DFT results

Q: What does DFT-PBEsol give for InTaO4 (Cmmm) (+2% uniaxial strain along [100]) (remark: without LO-TO splitting)?
A: The highest zone-center phonon is 768 cm-1.
In the lab, unstrained InTaO4 (P2/c) shows a highest zone-centre phonon of 829 cm⁻¹ (powder, Raman scattering).